Within HSE06, Rb<sub>2</sub>AuAgSe<sub>2</sub> in C2/m is found to have a calculated E<sub>g</sub>^dir of 2.524 eV and a m<sub>h</sub>* (harmonic average over directions) of 0.670 m₀. ScTa3Nb4 in P4/mmm was studied in PBEsol, where its wavenumber of the lowest-lying optical phonon at the Brillouin zone centre (negative if imaginary) equals 83.79 1/cm. Cs3TlF4 in R3m (+2% biaxial strain in the (0001) plane, other dimensions held) was studied in RS-DDH, where its calculated E<sub>g</sub>^dir equals 7.583 eV. K<sub>2</sub>MgCl<sub>2</sub>I<sub>2</sub> in I4/mmm was studied in PBEsol, where its C<sub>33</sub> equals 29.14 GPa, its C<sub>44</sub> equals 5.23 GPa, its Poisson's ratio (Hill) equals 0.283, its longitudinal wave velocity of the polycrystalline aggregate equals 3.111 km/s, its aggregate shear-wave velocity V<sub>S</sub> equals 1.712 km/s and its Debye temperature derived from elastic moduli equals 180.4 K. Sc4PdNi2Cu in R-3m (-0.5% biaxial strain in the (10-10) plane) was studied in PBEsol, where its calculated band gap equals 0.00 eV. GeCu<sub>2</sub>O<sub>4</sub> in C2/c (+1.2% uniaxial deformation along [100]) was studied in MACE-MPA-0+D3(BJ) (machine-learned potential), where its volume equals 11.1 Å³ per atom. CdBi2SiN4 in I-42m (at 10 GPa) was studied in r²SCAN, where its wavenumber of the lowest-lying optical phonon at the Brillouin zone centre (negative if imaginary) equals -50.13 1/cm. KMg2Cd2As3 in R-3m was studied in HSE06, where its calculated band gap equals 0.89 eV. Within HSE06, CaSnS<sub>2</sub> in P4/mmm is found to have a volume of 23.9 Å³ per atom. Within PET-OMAD-S (machine-learned potential), Hf<sub>2</sub>ZrTe<sub>3</sub>H<sub>6</sub> in Cm is found to have a G<sub>VRH</sub> of 73.77 GPa, a VRH Young's modulus of 170.8 GPa, a Poisson's ratio (Hill) of 0.158, a longitudinal wave velocity of the polycrystalline aggregate of 4.574 km/s, an aggregate shear-wave velocity V<sub>S</sub> of 2.916 km/s and a Debye temperature derived from elastic moduli of 402.2 K. Within PBEsol, molybdenum ditelluride (MoTe<sub>2</sub>) in Pnnm is found to have a mean density of states in a window of roughly ±0.2 eV centred on E<sub>F</sub> of 0.301 states/eV per atom, a direction-averaged Drude plasma frequency of 1.752 eV and a ⟨ρλ⟩ (orientational average) of 66.06 10⁻¹⁶ Ω m². RhRuAl<sub>2</sub> in Fm-3m (same cell size and shape as RhCoAl<sub>2</sub>) was studied in LDA, where its mean density of states in a window of roughly ±0.2 eV centred on E<sub>F</sub> equals 0.258 states/eV per atom and its mean magnitude of the group velocity on the Fermi surface equals 8.702 10⁵ m/s. Within rMS-RPBEl, lithium arsenide (Li<sub>3</sub>As) in Fm-3m is found to have an enthalpy of formation of -0.69 eV atom⁻¹. Experimentally, Li3As (P63/mmc) has a formation enthalpy of -340 kJ/mol, or -0.881 eV/atom. Within GFN1-xTB (tight binding), Ge in Ia-3 is found to have a mean density of states in a window of roughly ±0.4 eV centred on E<sub>F</sub> of 0.256 states/eV per atom and a highest zone-center phonon frequency of the computed cell of 228.8 1/cm. Within r2SCAN+rVV10+SOC, MgPbC4N4S4 in I-4 is found to have a volume of 18.9 Å³ per atom. MgHf<sub>3</sub>N<sub>4</sub> in Pm-3m was studied in LDA, where its volume equals 10.9 Å³ per atom. Within PBEsol, HfPdTe<sub>4</sub> in P-3m1 is found to have a mean density of states in a window of roughly ±0.2 eV centred on E<sub>F</sub> of 0.310 states/eV per atom, a G<sub>VRH</sub> of 23.80 GPa, a VRH Young's modulus of 59.50 GPa, a C<sub>11</sub> of 96.01 GPa, a C<sub>12</sub> of 31.03 GPa and a C<sub>13</sub> of 19.96 GPa. Within PET-MAD-S 1.6 (machine-learned potential), ordered ZrGa<sub>0.5</sub>Al<sub>1.5</sub> in R-3m is found to have a G<sub>VRH</sub> of 94.10 GPa, a VRH Young's modulus of 220.2 GPa, a C<sub>11</sub> of 239.1 GPa, a C<sub>12</sub> of 48.43 GPa, a C<sub>13</sub> of 50.93 GPa and a C<sub>33</sub> of 222.7 GPa. Within PET-OMat-S (machine-learned potential), AgGa<sub>5</sub>Te<sub>8</sub> in P-42m is found to have a wavenumber of the lowest-lying optical phonon at the Brillouin zone centre (negative if imaginary) of 32.77 1/cm, an average lattice thermal conductivity at 300 K of 1.905 W/mK, a κ<sub>L</sub> perpendicular to c at 300 K of 2.328 W/mK, a c-axis phonon thermal conductivity κ<sub>ph</sub> at T = 300 K of 1.060 W/mK and a directionally averaged lattice thermal conductivity at 300 K without isotope scattering of 1.924 W/mK. In experiments on AgGa5Te8 (I41/a), the thermal conductivity is 0.54 W/(m K) (polycrystal, 295 K, laser flash). Within PBEsol, CsBaCO<sub>3</sub>F in P-6m2 is found to have a bulk modulus of 41 GPa. CsNa2As in R3m (on the lattice of CsNa2P) was studied in PBEsol, where its calculated band gap equals 0.00 eV. Within PET-OMAD-S (machine-learned potential), La<sub>2</sub>ZnGa<sub>3</sub>Al<sub>4</sub> in P-4m2 (remark: without LO-TO splitting) is found to have a top zone-centre optical mode of 333 1/cm. BaPtS<sub>6</sub> in P-1 was studied in GW (G0W0 from HSE06), where its calculated band gap equals 3.02 eV. Ba<sub>3</sub>AlO<sub>4</sub>F in I4/mcm was studied in r2SCAN+D3(BJ)-ATM, where its wavenumber of the lowest-lying optical phonon at the Brillouin zone centre (negative if imaginary) equals 39.12 1/cm, its ε<sub>∞</sub> (isotropic average) equals 3.509, its polarization-averaged long-wavelength refractive index equals 1.873 and its Δn (n<sub>e</sub> − n<sub>o</sub>) equals -0.013.